Formula & Symmetry & System & Functional & Remark & ω$_{max}$(Γ) [cm^-1] & experimental value \\
\hline
Ga$_{3}$In$_{2}$P$_{4}$Sb & #44 & - & PET-MAD-S 1.6 (machine-learned potential) & without LO-TO splitting & 360 & - \\
TiVSi & P4/nmm & -1% uniaxial strain along [100] & HSE06 hybrid DFT & without LO-TO splitting & 418 & - \\
Cs$_{2}$ScAlTe$_{4}$ & #5 & biaxial ε$_{∥}$ = +2%, (001) plane & DFT (PBEsol) & without LO-TO splitting & 336 & - \\
MgCu$_{4}$P$_{2}$ & #136 & biaxial ε$_{∥}$ = -2.4%, (001) plane & r2SCAN meta-GGA & without LO-TO splitting & 382 & - \\
TaRhSn & #216 & - & r2SCAN meta-GGA & without LO-TO splitting & 223 & - \\
FeCoNi2 & P4/mmm & +2% biaxial strain in the (001) plane & MEAM (force field) & without LO-TO splitting & 290 & - \\
Na$_{2}$La$_{4}$Ta$_{2}$S$_{11}$O & #1 & under an applied pressure of 1.5 GPa & r2SCAN meta-GGA & without LO-TO splitting & 661 & - \\
open-framework silicon (Si24) & #63 & biaxial ε$_{∥}$ = +0.5%, (010) plane & EDIP (force field) & without LO-TO splitting & 589 & unstrained Si (diamond cubic, Fd-3m): highest zone-centre phonon 520 cm⁻¹ (single crystal, micro-Raman) \\
Rb2NaKH4 & Cmmm & - & HSE06 hybrid DFT & without LO-TO splitting & 841 & - \\
Rb$_{2}$TlInO$_{4}$ & #10 & biaxial ε$_{∥}$ = +1%, (010) plane & DFT (PBEsol) & without LO-TO splitting & 443 & - \\
BiInSe$_{3}$ & #160 & - & rVV10 & without LO-TO splitting & 176 & - \\
Pb$_{3}$Se$_{4}$ & #12 & at the lattice parameters of Sn$_{3}$Se$_{4}$ & PET-OMAD-S (machine-learned potential) & without LO-TO splitting & 161 & - \\